1. monoclinic TiW3 intermetallic [C2/m], (100) slab, 13.4 Å thick: LDA DOS near EF (about ±0.2 eV) 0.877 states/eV per atom
2. trigonal Pb3C2Ge [P3m1], boron incorporated on the carbon sublattice (B_C) (site 2 of 2), doped with 5.56% boron: PBE DOS near EF (about ±0.4 eV) 0.247 states/eV per atom
3. chalcopyrite silver gallium sulfide [I-42d]: r2SCAN computed energy gap 1.54 eV; vs experiment: band gap = 2.7 eV (77 K, photoluminescence excitation)
4. trigonal tantalum tin selenide TaSnSe4 [P-3m1], indium incorporated on the tantalum sublattice (In_Ta), 1 out of 4: r2SCAN+rVV10 DOS near EF (about ±0.4 eV) 0.224 states/eV per atom